{"compound": "orthorhombic Cu₃AgO₄", "space_group": "Pmmm", "method": "rSCAN", "calculated band gap [eV]": 0.00}
{"compound": "Ba2BiNbO6", "space_group": "C2/c", "system": "Ge substituting for Bi, 1 in 4", "method": "DFT-HSE06", "calculated widest gap near the Fermi level [eV]": 2.356, "calculated gap between filled and empty levels [eV]": 1.029, "net spin moment of the cell [μB]": 1, "largest spin moment on one atom [μB]": 0.158, "expt.": "Ba2BiNbO6 (double perovskite, R-3): band gap = 2.8 eV (film, 300 K, UV-vis-NIR absorption)"}
{"compound": "Ru2CoNiGe4", "space_group": "Cm", "method": "DFT-r2SCAN", "calculated band gap [eV]": 0.00}
{"compound": "cubic TiPdCuIn", "space_group": "F4̄3m", "system": "neutral Ti antisite on the Cu site, 32-atom cell", "method": "DFT-r2SCAN", "density of states within about 0.4 eV of the Fermi level [states/eV per atom]": 0.544}
{"compound": "tetragonal Ba₄GeP", "space_group": "P4/mmm", "system": "As at the P position, 1 in 4", "method": "DFT-PBEsol", "substitution energy [eV]": -0.15}
{"compound": "orthorhombic BaAu₃In₃", "space_group": "Pmmn", "method": "SevenNet-l3i5 (machine-learned potential)", "bulk modulus [GPa]": 53}
{"compound": "orthorhombic TaNb₂Mo₃", "space_group": "Amm2", "system": "(010) facet, 8.0 Å film", "method": "r2SCAN+SOC", "work function [eV]": 3.73}
{"compound": "tetragonal WRh", "space_group": "P4/mmm", "system": "(110) facet, 7.7 Å film", "method": "DFT-r2SCAN", "work function [eV]": 4.66}
{"compound": "tetragonal LiYB₄H₁₆", "space_group": "P4̄2m", "system": "neutral B vacancy, 44-atom cell", "method": "DFT (LDA)", "net spin moment of the cell [μB]": 1, "largest spin moment on one atom [μB]": 0.227}
{"compound": "rhombohedral Co₂PtNi₂", "space_group": "R3̄m", "system": "(101̄1) facet, 4.4 Å film", "method": "DFT-PBEsol", "surface energy [J/m²]": 2.43}
{"compound": "tetragonal K₃OBr", "space_group": "P4/mbm", "system": "(100) facet, 18.2 Å film", "method": "mBEEF", "ionization potential [eV]": 1.76}
{"compound": "tetragonal Nb₄GaGe", "space_group": "P4/mcc", "system": "(101) facet, 4.0 Å film", "method": "DFT-HSE06", "remark": "doubtful: it includes the strain energy of another functional's geometry", "surface energy [J/m²]": 2.11}
{"compound": "hexagonal CrCo₃", "space_group": "P6₃/mmc", "method": "DFT-PBEsol", "remark": "doubtful", "net magnetic moment [μB per atom]": 0.22}
{"compound": "monoclinic Pt₅Te", "space_group": "C2/m", "method": "DFT-r2SCAN", "transverse speed of sound in a polycrystal [km/s]": 1.173, "elastic Debye temperature [K]": 156.4}
{"compound": "Si2Te", "space_group": "Cmcm", "method": "r2SCAN+rVV10", "density of states within about 0.2 eV of the Fermi level [states/eV per atom]": 0.085}
{"compound": "C54 TiSi₂", "space_group": "Fddd", "system": "Rh at the Ti position, 12.5% Rh", "method": "DFT-r2SCAN", "density of states within about 0.4 eV of the Fermi level [states/eV per atom]": 0.372}
{"compound": "Au7CuAl2", "space_group": "I4/mmm", "system": "(100) surface, 6.2 Å film", "method": "DFT-HSE06", "calculated band gap [eV]": 0.00}
{"compound": "monoclinic LuScMn₂Fe₂C₄", "space_group": "C2", "method": "DFT-HSE06", "volume [Å³ per atom]": 10.5}
{"compound": "tetragonal BaFeRhP₂", "space_group": "I4̄m2", "system": "(100) facet, 3.8 Å film", "method": "DFT-HSE06", "remark": "doubtful", "work function [eV]": 4.29}
{"compound": "orthorhombic MgCdZn₃Te₅", "space_group": "Imm2", "system": "(100) facet, 8.8 Å film", "method": "MS0", "ionization potential [eV]": 5.44}
{"compound": "rhombohedral CsYbS₂", "space_group": "R3̄m", "method": "PBE0", "remark": "4f levels left out", "calculated widest gap near the Fermi level [eV]": 3.722, "calculated gap between filled and empty levels [eV]": 3.722}
{"compound": "orthorhombic Sc₃ZnN", "space_group": "Imma", "method": "DFT-HSE06", "formation energy [eV per atom]": -1.09}
{"compound": "Y2Ir3GaSi4", "space_group": "P-4m2", "system": "neutral Ga-on-Ir antisite (5-fold site), 30-atom cell, from the pure elements", "method": "DFT-PBEsol", "formation energy [eV]": 1.38}
{"compound": "orthorhombic ZnCdAc₄O₈", "space_group": "Cmmm", "method": "DFT-PBEsol", "remark": "doubtful: it relaxed to a cell whose proportions differ from the given one's by over 8%", "volume [Å³ per atom]": 15.5}
{"compound": "monoclinic Sc₂FeSiGe", "space_group": "C2/m", "method": "DFT-r2SCAN", "bulk modulus [GPa]": 122}
{"compound": "tetragonal InGaB₂N₄", "space_group": "I4̄2m", "system": "neutral N vacancy, 32-atom cell, from the pure elements", "method": "OFR2", "remark": "doubtful: it includes the strain energy of another functional's geometry", "formation energy [eV]": 2.13}
{"compound": "cubic Ti₃Sn", "space_group": "Pm3̄m", "system": "Ca at the Sn position, 1 in 8", "method": "DFT-PBEsol", "density of states within about 0.4 eV of the Fermi level [states/eV per atom]": 1.383}
{"compound": "rhombohedral Hf₂WAl₃", "space_group": "R3̄m", "method": "DFT-HSE06", "volume [Å³ per atom]": 17.5}
{"compound": "monoclinic GeTe", "space_group": "P2₁", "method": "rVV10", "bulk modulus [GPa]": 28, "expt.": "GeTe (R3m): bulk modulus = 49.9 GPa"}
{"compound": "tetragonal KH₄F₅", "space_group": "I4₁/a", "system": "Na at the K position, 1 in 4", "method": "DFT-r2SCAN", "calculated widest gap near the Fermi level [eV]": 8.458, "calculated gap between filled and empty levels [eV]": 8.458}
{"compound": "orthorhombic Zn₅Se₂Te₃", "space_group": "Imm2", "system": "(100) facet, 8.3 Å film", "method": "HSE12+SOC", "calculated band gap [eV]": 2.88}
{"compound": "ScTiAg4", "space_group": "P4/mmm", "method": "DFT (LDA)", "net magnetic moment [μB per atom]": 0.09}